With TM, we obtain for Ag3SiTe4 in I-42m, no. 121 (on the lattice of Cu3SiTe4) a mean density of states in a window of roughly ±0.2 eV centred on EF of 0.485 states/eV per atom. With DFT-r2SCAN, we obtain for MnRhCoAl in P-42m, no. 111 a ΔE vs. F-43m order of 21.12 meV per atom, an isotropic Poisson ratio (VRH) of 0.257, an isotropic aggregate VP of 6.121 km s⁻¹, a polycrystalline shear wave velocity of 3.503 km s⁻¹ and an elastic Debye temperature θD of 496.8 K. With HSE06+D3, we obtain for SnGeSSe3 in P21/m, no. 11 (+1.5% biaxial strain in the (100) plane) an average volume per atom of 25 A^3/atom. Calculations on Rb3NaAu2Bi2 in Pm with PBEsol+D3(BJ) (remark: doubtful: it includes the strain energy of another functional's geometry) yield a formation energy per atom of -0.3 eV per atom. With GFN1-xTB (tight binding), we obtain for B5P2As2Sb in R3m, no. 160 an average volume per atom of 13 A^3/atom. With DFT-r2SCAN, we obtain for ScZrTaO6 in P42nm, no. 102 (at 20 GPa) a lattice constant a of 4.658 Å, a cell length c of 9.378 Å, a ρ_calc of 6.742 g/cm³, an average nearest-neighbour interatomic distance of 1.972 Å, a distance from zirconium to the closest atom in its first coordination shell of 2.027 Å and a longest Zr–neighbour distance in the first coordination sphere of 2.070 Å. Calculations on InNbS3 in P21/m (-1% biaxial strain in the (100) plane) with r2SCAN+D3(BJ) yield an average volume per atom of 19 A^3/atom. With DFT (LDA), we obtain for Li7TaO6 in R3, no. 146 (+1% biaxial strain in the (10-10) plane) (remark: doubtful: the differences between the cells may be largely numerical noise or rounding) a conduction-band effective mass of 2.27 m0. With PET-MAD-S 1.6+D3(BJ) (machine-learned potential), we obtain for C8H2F4O4 in C2/m, no. 12 (at 4.5 GPa) an average volume per atom of 10 A^3/atom. With DFT-PBEsol, we obtain for Ta3Zr3VBi2 in P-62m, no. 189 a formation energy per atom of -0.1 eV per atom. With SevenNet-0 (machine-learned potential), we obtain for GeSi2 in P-3m1, no. 164 (+1.2% biaxial strain in the (0001) plane) an average volume per atom of 22 A^3/atom. Calculations on GeP2O6F2 in P-3, no. 147 with SevenNet-0+D3(BJ) (machine-learned potential) yield a second-order elastic constant C44 of 15.21 GPa and an isotropic Poisson ratio (VRH) of 0.088. With MEAM (force field), we obtain for Mn2Ni5Co in P3m1, no. 156 an incompressibility of 176 GPa. In the lab, unstrained URhAl (P-62m) shows a band gap of 0 eV (a metal, no gap). Calculations on URhAl in P-62m, no. 189 (+1.5% uniaxial strain along [0001]) with DFT-HSE06 yield a calculated Eg of 0.0 eV. With DFT-HSE06, we obtain for Cr4Zn2CO in P-3m1, no. 164 (remark: not the ground state; doubtful) a calculated Eg of 0.0 eV. With r2SCAN+D3(BJ), we obtain for Sn2H2Cl4 in P21/c an average volume per atom of 25 A^3/atom.